{"compound": "PbGe3S4", "space_group": "Pmmm", "method": "DFT (LDA)", "density of states within about 0.2 eV of the Fermi level [states/eV per atom]": 0.018}
{"compound": "C14H14N4Se4", "space_group": "P-1", "method": "vdW-DF3-opt2", "volume [Å³ per atom]": 11.3}
{"compound": "TiHfCN", "space_group": "P4/mmm", "method": "DFT-PBEsol", "elastic constant C13 [GPa]": 107.2, "elastic constant C33 [GPa]": 569.1, "elastic constant C44 [GPa]": 173.6, "Poisson's ratio (Hill average)": 0.206, "longitudinal speed of sound in a polycrystal [km/s]": 7.487, "transverse speed of sound in a polycrystal [km/s]": 4.557, "measured": "TiHfCN (alloy, Fm-3m): Poisson's ratio 0.21 (sound velocity)"}
{"compound": "RbNa2Bi", "space_group": "Pmmn", "method": "hybrid DFT (HSE06)", "computed band gap [eV]": 0.33}
{"compound": "PbZnSSe", "space_group": "P2/m", "method": "DFT-PBEsol", "volume [Å³ per atom]": 22.5}
{"compound": "ScRuZn5", "space_group": "P4/mmm", "system": "(001) biaxial strain, ε = -1.2%", "method": "MS-PBEl", "remark": "doubtful: the differences between the cells may be largely numerical noise or rounding", "volume [Å³ per atom]": 16.7}
{"compound": "Sc5HfLi4", "space_group": "P4/mmm", "method": "r2SCAN+rVV10", "formation energy [eV per atom]": 0.20}
{"compound": "Ta2TiWCo8", "space_group": "P-4m2", "system": "at 6 GPa", "method": "N12", "net magnetic moment [μB per atom]": 0.14}